Calculated properties

Calculations on titanium manganese antimonide (TiMnSb) (P4/nmm) with HISS+SOC (remark: without LO-TO splitting) yield a highest phonon wavenumber at q = 0 (without LO–TO splitting) of 356 cm-1.
With PBEsol, we obtain for HgIn4SeTe2 (P2/m) (at 1 GPa) (remark: without LO-TO splitting) a highest phonon wavenumber at q = 0 (without LO–TO splitting) of 132 cm-1.
In the lab, Si0.5Ge0.5 (diamond-type random alloy, Fd-3m) shows a highest zone-centre phonon of 490 cm⁻¹ (film, 300 K, Raman scattering). With Tersoff (force field), we obtain for zinc-blende SiGe (uniaxial strain ε = +1.2% along [001]) (remark: without LO-TO splitting) a highest phonon wavenumber at q = 0 (without LO–TO splitting) of 446 cm-1.
Calculations on Ru3TiC2N2 (I4/mmm) with PET-MAD-S 1.6 (machine-learned potential) (remark: without LO-TO splitting) yield a highest phonon wavenumber at q = 0 (without LO–TO splitting) of 561 cm-1.
Calculations on scandium zirconium vanadium phosphide (ScZrV2P2) (I4mm) with PBEsol (remark: without LO-TO splitting) yield a highest phonon wavenumber at q = 0 (without LO–TO splitting) of 379 cm-1.
Calculations on magnesium tin nitride (MgSnN2) (Cm) (in the unit cell of MgGeN2) with r2SCAN (remark: without LO-TO splitting) yield a highest phonon wavenumber at q = 0 (without LO–TO splitting) of 801 cm-1.
Calculations on Zn3Cd2S4Te (R3m) with r2SCAN (remark: without LO-TO splitting) yield a highest phonon wavenumber at q = 0 (without LO–TO splitting) of 334 cm-1.
Calculations on tetragonal CHN (at 4.5 GPa) with LDA (remark: without LO-TO splitting) yield a highest phonon wavenumber at q = 0 (without LO–TO splitting) of 2808 cm-1.
With EAM (force field), we obtain for the Ti-Pt compound TiPt2 (Cmcm) (remark: without LO-TO splitting) a highest phonon wavenumber at q = 0 (without LO–TO splitting) of 261 cm-1.
Calculations on MgSrPO4F (C2/c) (in the unit cell of CaMgPO4F) with PBEsol (remark: without LO-TO splitting) yield a highest phonon wavenumber at q = 0 (without LO–TO splitting) of 1070 cm-1.
With HSE06, we obtain for V4GaSi (P4/mmm) (remark: without LO-TO splitting) a highest phonon wavenumber at q = 0 (without LO–TO splitting) of 394 cm-1.
In the lab, unstrained V2O5 (layered V2O5 (PDF 41-1426), Pmmn) shows a highest zone-centre phonon of 996 cm⁻¹ (powder, operando Raman spectroscopy). Calculations on B-V2O5 (C2/c) ((010)-plane biaxial strain: +3%) with r2SCAN (remark: without LO-TO splitting) yield a highest phonon wavenumber at q = 0 (without LO–TO splitting) of 958 cm-1.
With EAM (force field), we obtain for the Mo-Cu-Au compound MoCu2Au2 (P-3m1) (in the unit cell of MoPd2Au2) (remark: without LO-TO splitting) a highest phonon wavenumber at q = 0 (without LO–TO splitting) of 169 cm-1.
Experiment gives S (orthorhombic S8, Fddd) at ambient pressure a highest zone-centre phonon of 470 cm⁻¹ (powder, Raman). With HSE06+D3, we obtain for S (Cmme) (at 1 GPa) (remark: without LO-TO splitting) a highest phonon wavenumber at q = 0 (without LO–TO splitting) of 778 cm-1.
With rVV10, we obtain for ZnSnSeTe (Pmn21) (remark: without LO-TO splitting) a highest phonon wavenumber at q = 0 (without LO–TO splitting) of 230 cm-1.
Calculations on NbNi (P4/mmm) with HISS (remark: without LO-TO splitting) yield a highest phonon wavenumber at q = 0 (without LO–TO splitting) of 244 cm-1.
When MgTi2O5 (Cmcm) is measured, the highest zone-centre phonon is 784 cm⁻¹ (at room temperature, by Raman spectroscopy, on a powder). With PET-OMat-S (machine-learned potential), we obtain for magnesium titanium oxide (MgTi2O5) (Cmcm) (remark: without LO-TO splitting) a highest phonon wavenumber at q = 0 (without LO–TO splitting) of 966 cm-1.
Calculations on Hf4SbC2As (P-6m2) with MACE-MPA-0 (machine-learned potential) (remark: without LO-TO splitting) yield a highest phonon wavenumber at q = 0 (without LO–TO splitting) of 401 cm-1.
Calculations on AlCdPS (R3m) with r2SCAN (remark: without LO-TO splitting) yield a highest phonon wavenumber at q = 0 (without LO–TO splitting) of 421 cm-1.
Calculations on Pb3S2Se (Immm) with PBEsol (remark: without LO-TO splitting) yield a highest phonon wavenumber at q = 0 (without LO–TO splitting) of 203 cm-1.
Calculations on Ga5InP3Sb3 (P3m1) ((11-20)-plane biaxial strain: -1%) with PET-MAD-S 1.6 (machine-learned potential) (remark: without LO-TO splitting) yield a highest phonon wavenumber at q = 0 (without LO–TO splitting) of 370 cm-1.
With PET-OMat-S (machine-learned potential), we obtain for the Ca-Ag-Zn compound CaAg3Zn2 (P6/mmm) (remark: without LO-TO splitting) a highest phonon wavenumber at q = 0 (without LO–TO splitting) of 197 cm-1.
With PBEsol, we obtain for Al3P2Sb (P3m1) (uniaxial strain ε = -0.8% along [11-20]) (remark: without LO-TO splitting) a highest phonon wavenumber at q = 0 (without LO–TO splitting) of 433 cm-1.
With HSE06, we obtain for tungsten vanadium carbide (WV3C4) (Amm2) (remark: without LO-TO splitting) a highest phonon wavenumber at q = 0 (without LO–TO splitting) of 729 cm-1.
Calculations on the Ti-Pd compound Ti5Pd (Cmmm) with PBEsol (remark: without LO-TO splitting) yield a highest phonon wavenumber at q = 0 (without LO–TO splitting) of 274 cm-1.
Calculations on ZrGa2-type Al2Ti ((100)-plane biaxial strain: -3%) with PBEsol (remark: without LO-TO splitting) yield a highest phonon wavenumber at q = 0 (without LO–TO splitting) of 390 cm-1.
Calculations on Au5Ag (P-62m) (+1.5% shear strain between [0001] and [11-20]) with PBEsol (remark: without LO-TO splitting) yield a highest phonon wavenumber at q = 0 (without LO–TO splitting) of 155 cm-1.
With r2SCAN, we obtain for LiC2O2 (C2/m) (remark: without LO-TO splitting) a highest phonon wavenumber at q = 0 (without LO–TO splitting) of 1851 cm-1.
Calculations on GaAl3Sb4 (R3m) with PET-MAD-S 1.6 (machine-learned potential) (remark: without LO-TO splitting) yield a highest phonon wavenumber at q = 0 (without LO–TO splitting) of 322 cm-1.
Calculations on Mg4NaPAs2 (P4/mmm) with optPBE-vdW (remark: without LO-TO splitting) yield a highest phonon wavenumber at q = 0 (without LO–TO splitting) of 317 cm-1.
Calculations on the Co-Cu compound Co3Cu (P4/mmm) with EAM (force field) (remark: without LO-TO splitting) yield a highest phonon wavenumber at q = 0 (without LO–TO splitting) of 310 cm-1.
Calculations on PdSbAs (Pmn21) with r2SCAN (remark: without LO-TO splitting) yield a highest phonon wavenumber at q = 0 (without LO–TO splitting) of 224 cm-1.